{"compound": "Heusler Ni2HfAl", "space_group": "No. 225", "method": "DFT-r2SCAN", "formation energy [eV per atom]": -0.64, "experiment": "formation enthalpy = -232.8 kJ/mol (high-temperature direct synthesis calorimetry)"}
{"compound": "(BF3)2(PF3)", "space_group": "P3m1", "method": "BSE on r²SCAN", "linear dichroism of the P K edge [Mb]": 1.862, "depth of the P K edge's first peak under the conduction band by the Bethe-Salpeter equation [eV]": 7.0}
{"compound": "CaZrMoH6", "space_group": "No. 216", "method": "DFT-r2SCAN", "net magnetic moment [μB per atom]": 0.00}
{"compound": "NaCuCO3", "space_group": "P21/m", "method": "r²SCAN+rVV10 with independent particles and HSE06's gap, at 589 nm", "birefringence at 589 nm, if that lies below the direct gap": 0.358, "refractive index at 589 nm, if that lies below the direct gap": 1.93}
{"compound": "Ti2CdC MAX phase", "method": "r²SCAN+rVV10, for the best-conducting or the mean polarisation", "energy of the lowest plasmon for the best-conducting or the mean polarisation [eV]": 12.53}
{"compound": "CaMg4Pd", "space_group": "No. 51", "method": "DFT-r2SCAN", "share of sunlight that a flat surface absorbs [%]": 22, "plasmonic quality −ε1/ε2 at 532 nm": 1.52, "reflectance at 532 nm [%]": 76, "transmittance of daylight through a film 10 nm thick [%]": 32, "contrast of the reflectance between polarisations at 532 nm [points]": 0}
{"compound": "RhTe2", "space_group": "No. 12", "method": "PET-OMAD, quasi-harmonic to first order (on a structure that the potential relaxed and DFT didn't)", "mean linear thermal expansion at 300 K by a learned potential [10⁻⁶/K]": 11.6, "mean linear thermal expansion from 300 to 1000 K by a learned potential [10⁻⁶/K]": 11.9, "mean Grüneisen parameter at 300 K by a learned potential": 1.66}
{"compound": "RaPoO3", "space_group": "No. 161", "method": "DFT-HSE06", "formation energy [eV per atom]": -1.72}
{"compound": "B1 ScN", "method": "DFT-HSE06", "volume [Å³ per atom]": 11.3, "experiment": "volume = 10.94 Å³/atom (diffraction)"}
{"compound": "SrLa2S2F4", "space_group": "No. 139", "method": "DFT-r2SCAN", "lattice thermal conductivity in its best direction at 300 K by the Boltzmann equation in r2SCAN [W/(m K)]": 4.05, "free path beyond which half of the heat is carried at 300 K by the Boltzmann equation in r2SCAN [nm]": 24.1, "mean lattice thermal conductivity with one isotope of each element at 300 K by the Boltzmann equation in r2SCAN [W/(m K)]": 3.77, "share of the heat-carrying phonons' scattering that is by four-phonon collisions at 300 K by the Boltzmann equation in r2SCAN [%]": 7}
{"compound": "Zr7ZnP8", "space_group": "Fm-3m", "method": "r²SCAN, for the best-conducting or the mean polarisation", "remark": "above a zero of ε1 at 1.52 eV that is too damped to count", "energy of the lowest plasmon for the best-conducting or the mean polarisation [eV]": 18.86}
{"compound": "MnBe2", "space_group": "No. 227", "method": "DFT-r2SCAN", "formation energy [eV per atom]": -0.24}
{"compound": "SnI2", "space_group": "No. 62", "method": "optB88-vdW", "formation energy [eV per atom]": -0.51, "experiment": "SnI2 (C2/m): formation enthalpy = -144 kJ/mol (298 K)"}
{"compound": "BaCN2", "space_group": "No. 62", "method": "DFT-HSE06", "theoretical least direct gap [eV]": 4.58}
{"compound": "HfSiO", "space_group": "P4/nmm", "method": "DFT-r2SCAN", "volume [Å³ per atom]": 12.9}
{"compound": "Sc2Ir5GaSi2", "space_group": "No. 127", "system": "element: Sc", "method": "a learned potential, harmonic, on a structure that the potential relaxed and DFT didn't", "lowest optical phonon at Γ (negative if imaginary) by a learned potential [cm⁻¹]": 83, "highest phonon at Γ without the LO shift by a learned potential [cm⁻¹]": 478, "lowest phonon among the waves that double the cell (negative if imaginary) by a learned potential [cm⁻¹]": 22, "most imaginary phonon (negative, or 0 if there is none) by a learned potential [cm⁻¹]": 0, "top of the phonon spectrum by a learned potential [cm⁻¹]": 526, "mean phonon frequency by a learned potential [cm⁻¹]": 200}
{"compound": "LiBe2AlS4", "space_group": "No. 82", "method": "DFT-r2SCAN", "volume [Å³ per atom]": 16.7}
{"compound": "KInO2", "space_group": "R-3m", "method": "r²SCAN+rVV10", "theoretical least direct gap [eV]": 3.00}
{"compound": "LiSrAs", "space_group": "P-6m2", "system": "temperature: 300, grain: 50", "method": "Boltzmann equation in PET-MAD, on a structure that the potential relaxed and DFT didn't", "mean lattice thermal conductivity in grains of 50 nm at 300 K by the Boltzmann equation in a learned potential [W/(m K)]": 2.83}
{"compound": "CsHg2Bi2", "space_group": "I4/mmm", "method": "DFT-r2SCAN", "net magnetic moment [μB per atom]": 0.00}
{"compound": "BaCu4As2", "space_group": "No. 166", "method": "r²SCAN+rVV10", "formation energy [eV per atom]": -0.41}
{"compound": "Mg2Al2Se5", "space_group": "No. 164", "method": "r²SCAN+rVV10", "lowest optical vibration at Γ [cm⁻¹]": 38, "highest vibration at Γ, with the longitudinal shift [cm⁻¹]": 480, "least principal static permittivity": 7.32}
{"compound": "Sm2Ti2O7", "space_group": "No. 4", "method": "DFT-r2SCAN", "static dielectric constant": 32.3}
{"compound": "Ca(OCN)2", "space_group": "Immm", "method": "rev-vdW-DF2", "density [g/cm³]": 2.22}